DFT results

1. Y₄AsSbBi₂ (P2/m, No. 10): PBEsol wavenumber of the lowest-lying optical phonon at the Brillouin zone centre (negative if imaginary) 59.02 cm-1
2. Ga5AlN6 (C222): r2SCAN density ρ 5.673 g/cm³, average nearest-neighbour interatomic distance 1.923 Å, unit cell dimension a 4.477 Å, b lattice parameter 13.43 Å, unit cell dimension c 4.477 Å, average of the 4 shortest interatomic distances from the N site 1.938 Å
3. LaCuTe (P4/nmm), on the lattice of LaAuTe: PBEsol wavenumber of the lowest-lying optical phonon at the Brillouin zone centre (negative if imaginary) -57.94 cm-1
4. Sr3Al2As4 (C2/m): PBEsol E_form -0.9 eV/atom
5. VS₂ (R3m, No. 160), uniaxially strained by -2.4% along [11̄00]: rVV10 net magnetic moment μ 0.3 μB/atom
6. Sc2PtAg (P4/mmm): r2SCAN Fermi-surface average of vF 5.720 10⁵ m/s, ħω_p (directional average) 5.988 eV, free-carrier plasma energy in the ab plane 6.040 eV, unscreened plasma frequency along c 5.881 eV, mean ρ0 × λ over crystal directions 8.657 10⁻¹⁶ Ω m², resistivity–mean free path product in the basal plane 8.585 10⁻¹⁶ Ω m²
7. Ta₂V₃Mn (R3̄m, No. 166): BEEF-vdW average DOS within approximately ±0.2 eV of the Fermi level 0.477 states/eV per atom
8. BaCuGe (P6₃/mmc, No. 194): PBEsol (remark: without LO-TO splitting) ω_max(Γ) 204 cm-1
9. ZrTaRu2 (P4/mmm): PBEsol bulk modulus K 223 GPa
10. antiperovskite Ca₃SnO, (110) in-plane biaxial strain of +2.25%: r²SCAN0 calculated minimum direct band gap 1.194 eV, strain-induced change in total energy 10.25 meV atom⁻¹, average in-plane stress (tensile positive) 3.149 GPa
11. ZrGeO₄ (Cmmm, No. 65): WC E_form -2.5 eV/atom
12. cubic spinel Ge₃N₄, at a pressure of 5 GPa: r2SCAN unit cell dimension a 8.163 Å, density ρ 6.691 g/cm³, average nearest-neighbour interatomic distance 1.908 Å, distance from germanium to the closest atom in its first coordination shell 1.880 Å, distance from germanium to the furthest atom in its first coordination sphere 1.978 Å, change in cell volume -1.915 %; vs measured: Ge3N4 (Fd-3m) at ambient pressure: a = 8.213 Å (powder, X-ray diffraction); Ge3N4 (γ, spinel, Fd-3m) at ambient pressure: density = 6.57 g/cm³
13. Ag₆AsPS₈ (Pm, No. 6): r2SCAN volume 22 Å3/atom
14. thortveitite-type In2Ge2O7 (C2/m): HSE06 distance from germanium to the closest atom in its first coordination shell 1.724 Å, distance from germanium to the furthest atom in its first coordination sphere 1.754 Å
15. half-Heusler HfPdSn (F4̄3m, No. 216): r²SCANh calculated VBM–CBM gap 0.8 eV
16. Ga4AlNAs4 (R3m): PBEsol wavenumber of the lowest-lying optical phonon at the Brillouin zone centre (negative if imaginary) 42.30 cm-1